r2SCAN+U run on Nb2NiO6 (space group C2/c) (remark: the magnetic order is undecided) finished: net magnetization = 0.22 μB per atom
HSEsol run on thortveitite-type Ge2In2O7 (space group C2/m) finished: formation energy = -1.77 eV atom⁻¹
isotropic Eliashberg theory in r2SCAN run on Ba3Nb4O12 (space group Im-3m) finished: r2SCAN superconducting transition temperature from isotropic Eliashberg theory including any spin-orbit correction = 0.0 K
DD-RSH-CAM with spin-orbit coupling run on LaS3Sb (space group P21/c) finished: calculated electronic band gap = 2.47 eV
HSE run on β-Ge3N4 (space group P63/m) finished: calculated smallest direct band-gap energy E_g,dir = 3.74 eV, calculated electronic band gap E_g with SOC included = 3.74 eV, ρ = 5.29 g cm⁻³, ΔE vs. competing phases = -87 meV per atom [measured: Ge3N4 (phase not stated): density = 5.25 g/cm³ (300 K)]
r²SCAN run on Mn4Si2Zr (space group P42/mnm) finished: formation energy = -0.45 eV atom⁻¹
r2SCAN+rVV10, for the best-conducting or the mean polarisation run on Fe2Zn (space group I4/mmm) (remark: above a zero of ε1 at 5.24 eV that is too damped to count) finished: lowest plasmon energy ħω_p (highest-conductivity or averaged polarization) = 15.02 eV
linear response in r2SCAN run on N3Sc2Ti (space group P-3m1), spin-orbit: if heavy finished: electron-phonon coupling strength = 0.37
r2SCANh run on orthorhombic O5TiY2 finished: net magnetization = 0.00 μB per atom
r2SCANh run on AgGaTe2 (space group I-42d) finished: volume = 30.6 A^3/atom [measured: volume = 29.51 Å³/atom (diffraction)]
Meep, on r2SCAN+rVV10 run on Pr3Mg7In4 (space group C2/m) finished: dense-line contrast of the mask = 93.8 %, mask ΔBF between two pitches = 18.7 nm
r²SCAN run on Ca5F22Zr3 (space group P21212) finished: ρ = 4.06 g cm⁻³, ΔE vs. competing phases = -9 meV per atom, cohesive energy (E_coh) = 5.74 eV atom⁻¹